| Formula | Space group | Case | Method | Remark | Top optical phonon [cm⁻¹] | experiment |
|---|---|---|---|---|---|---|
| SnPbGe4S2Te4 | Cm | -1.5% biaxial strain in the (001) plane | PET-OMAD-S (machine-learned potential) | without LO-TO splitting | 197 | - |
| LiRh2NiC | P4/mmm, #123 | - | MACE-MPA-0 (machine-learned potential) | without LO-TO splitting | 517 | - |
| TaTiW8 | P-1, #2 | - | EAM (force field) | without LO-TO splitting | 290 | - |
| zinc-blende cadmium selenide | - | - | GGA-PBEsol | without LO-TO splitting | 168 | zone-centre TO phonon = 169 cm⁻¹ (zincblende, 300 K) |
| CaPd2SiAs | I4mm, #107 | - | GGA-PBEsol | without LO-TO splitting | 367 | - |
| Sn4S5 | I4/m, #87 | +2.4% biaxial strain parallel to (110), zero out-of-plane strain | PET-OMAD-S (machine-learned potential) | without LO-TO splitting | 195 | - |
| YMn2Zn | R3m, #160 | - | MACE-MPA-0 (machine-learned potential) | without LO-TO splitting | 230 | - |
| W2RuPt | P4/mmm, #123 | - | r²SCAN | without LO-TO splitting | 215 | - |
| NiAu3 | P4/mmm, #123 | - | r²SCAN | without LO-TO splitting | 209 | - |
| VAl | P21/m, #11 | - | r²SCAN | without LO-TO splitting | 394 | - |
| Ta5Pb | Cmmm | - | r²SCAN | without LO-TO splitting | 190 | - |
| HfAuAl | P63/mmc, #194 | constrained to the NbAuAl lattice | HSE12 | without LO-TO splitting | 350 | - |
| ZnAlBO4 | I-4 | +0.8% biaxial strain in the (001) plane | r2SCAN+D4 | without LO-TO splitting | 939 | - |
| TaBiO5 | C2/c | - | GGA-PBEsol | without LO-TO splitting | 892 | - |
| Zr2InN | P63/mmc, #194 | -0.75% equibiaxial strain in (0001) | HSE | without LO-TO splitting | 537 | - |
| Al5P2As2Sb | R3m, #160 | - | r²SCAN | without LO-TO splitting | 455 | - |
| V5Fe | Cmmm, #65 | - | GGA-PBEsol | without LO-TO splitting | 321 | - |
| CsLi5Bi2 | P3m1, #156 | - | GGA-PBEsol | without LO-TO splitting | 429 | - |
| CuAlSe2 | P63/mmc | - | r²SCAN | without LO-TO splitting | 393 | - |
| AlInSbBi | Pmm2, #25 | -2.4% equibiaxial strain in (010) | r²SCAN | without LO-TO splitting | 305 | - |
| CO2 (carbon dioxide) | Cc, #9 | - | GGA-PBEsol | without LO-TO splitting | 1206 | CO2 (alpha-CO2 (cubic), Pa-3): highest zone-centre phonon = 2344 cm⁻¹ (film, 65 K, infrared transmission spectroscopy) |
| B4AsSb3 | I-42m | - | GGA-PBEsol | without LO-TO splitting | 652 | - |
| NaH2N | P-421m, #113 | -1% equibiaxial strain in (001) | rVV10 | without LO-TO splitting | 3267 | unstrained NaH2N (Fddd): highest zone-centre phonon = 3261 cm⁻¹ (powder, 295 K, Raman spectroscopy) |
| rock-salt tantalum carbide | Fm-3m, #225 | uniaxially strained by +3% along [111] | r²SCAN | without LO-TO splitting | 530 | - |